Calculated properties

BaTi2O5 (barium dititanate) in No. 12 was studied in SevenNet-l3i5 (machine-learned potential), where its mean atomic volume equals 13.2 Å3/atom. As measured, it has a volume of 12.68 Å³/atom (diffraction).
V6WFe in No. 123 was studied in RPA@r2SCAN, where its heat of formation equals -0.07 eV per atom.
In7P4As3 in No. 160 (R3m configuration, 43% heteroatomic pairs) was studied in MS0, where its calculated bandgap equals 0.44 eV.
Fe7Al2 in P-3m1 (at 2.5 GPa) was studied in r²SCAN, where its calculated bandgap equals 0.00 eV.
Within SCAN, B2 TiCo is found to have a magnetization M of 0.45 Bohr magnetons per atom.
Within GGA-PBEsol, MgCd3S2Se2 in No. 42 is found to have a mean atomic volume of 25.9 Å3/atom.
SeOI2 in No. 14 (at p = 1 GPa) was studied in HSE06+D3(BJ), where its me* equals 0.86 m0.
RePt5 in No. 189 was studied in r2SCAN-L, where its heat of formation equals 0.01 eV per atom.